calcium thioaluminate (Fddd) | HSE06 | theoretical minimum direct energy gap: 4.73 eV [measured: optical gap 4.83 eV (at 13 K, by optical absorption, on a single crystal)]